trigonal NaKCl₂ (P-3m1, #164) (+1.5% biaxial strain in (0001), no Poisson relaxation) was studied in DFT-PBE (remark: without LO-TO splitting), where its highest optical phonon frequency at Γ equals 191 cm^-1.

hexagonal Y₁₀Ge₃Si₃ (P-62m, #189) (-2.25% strain along the [0001] axis, no transverse cell relaxation) was studied in DFT-PBE (remark: doubtful: the average over energy may be far from the value at the Fermi level itself, and can even change the other way), where its density of states N(E) averaged over approximately E_F ± 0.4 eV equals 0.659 states/eV per atom.

Within r2SCAN+D3(BJ), rhombohedral Zn₂AsI (R3m, #160) (remark: doubtful: it includes the strain energy of another functional's geometry) is found to have a formation energy of -0.41 eV per atom.

orthorhombic CrCuK₄S₄ (I222, #23) (biaxially strained by +2% in the (001) plane) was studied in PET-OMat-S (machine-learned potential), where its atomic volume equals 27.1 A^3/atom.

Within LAK, monoclinic NiMnO₂ (P2/m, #10) is found to have a magnetic moment per atom of 0.00 μB per atom.

trigonal Ga₃Al₃N₄As₂ (P3m1, #156) (biaxially strained by +0.8% in the (0001) plane) was studied in DFT-PBEsol, where its lattice parameter a equals 3.414 Å, its cell length c equals 17.06 Å, its density equals 4.783 g/cm^3, its average nearest-neighbor distance equals 2.000 Å, its minimum first-shell distance around As equals 2.320 Å and its maximum distance from As to its first-shell neighbors equals 2.479 Å.

Within PET-MAD-S 1.6 (machine-learned potential), Hf5CN4 (R-3m) (-0.75% uniaxial strain along [1-100]) is found to have an energy difference ΔE with respect to the unstrained lattice of 0.728 meV atom⁻¹ and a uniaxial normal stress (compression negative) of -2.490 GPa.

When ZrGeO4 (I41/a) is measured, the highest zone-centre phonon is 802 cm⁻¹ (powder, Raman spectroscopy). orthorhombic ZrGeO₄ (Cmmm, #65) was studied in PET-OMat-S (machine-learned potential) (remark: without LO-TO splitting), where its highest optical phonon frequency at Γ equals 753 cm^-1.

Within DFT-r2SCAN, trigonal Nd₂S₂Te (P-3m1, #164) (remark: doubtful: the cell isn't fully relaxed) is found to have a largest atomic spin magnetic moment of 2.717 μ_B.

In6MoO12 (R-3) was studied in DFT-PBE (remark: doubtful: it includes the strain energy of another functional's geometry), where its formation energy equals -1.55 eV per atom.

Within GFN1-xTB (tight binding), hexagonal B₂NP (P-6m2, #187) (remark: doubtful: it relaxed to a cell whose proportions differ from the given one's by over 8%) is found to have a bulk modulus B_0 of 107 GPa.

Within DFT-r2SCAN, half-Heusler SnAuSc (F-43m, #216) (uniaxial [001] strain of -1.5%) (remark: without LO-TO splitting) is found to have a highest optical phonon frequency at Γ of 214 cm^-1.